First-principles data

| crystal | symmetry | theory | spin magnetisation [T] | measured |
|---|---|---|---|---|
| HfMn3Rh4 | Im-3m | r²SCAN + SOC | 1.33 | - |
| tetragonal Fe2Ni9Sn | P4/mmm | r²SCAN + SOC | 0.97 | - |
| cubic Fe3Rh | Fm-3m | r²SCAN + SOC | 2.22 | Fe0.75Rh0.25 (alloy): saturation moment per atom = 2.39 μB (0 K) |
| HfMoFe4 | F-43m | r²SCAN + SOC | 1.36 | - |
| inverse Heusler Fe2RuSi | - | r²SCAN + SOC | 1.29 | Fe2RuSi (Fm-3m): saturation moment per atom = 1.218 μB (saturation magnetization at 5 K) |
| cubic HfZrMnFe | F-43m | r²SCAN + SOC | 0.65 | - |
| tetragonal EuCu2SiS4 | I-42m | r²SCAN + SOC | 0.53 | - |
| ZrFe4Sn | F-43m | r²SCAN + SOC | 1.26 | - |
| VCrRuGa | F-43m | r²SCAN + SOC | 0.43 | - |
| MnFe7 | Im-3m | r²SCAN + SOC | 2.66 | - |
| trigonal RbK2GdTa2O8 | P-3m1 | r²SCAN + SOC | 0.32 | - |
| cubic ZrNbFe4 | F-43m | r²SCAN + SOC | 1.03 | - |